DFT results

Compound; Space group; System; Functional; Atomic volume [Å3/atom]; experiment
monoclinic Pt1 S1 Se3 Te2 Zr2; Cm; -; r2SCAN+D3(BJ); 26.7; -
monoclinic CH₅NO₂; Pc; at p = 2 GPa; rVV10; 7.9; -
triclinic C₇H₁₁NO₅; P-1; +1% [010] uniaxial strain; HSE06+D3(BJ); 8.9; unstrained C7H11NO5 (P-1): volume 9.05 Å³/atom (295 K, diffraction)
hexagonal In3 Pd2 Y3; P-62m; biaxially strained by -0.8% in the (0001) plane; PET-MAD-S 1.6 (machine-learned potential); 23.3; -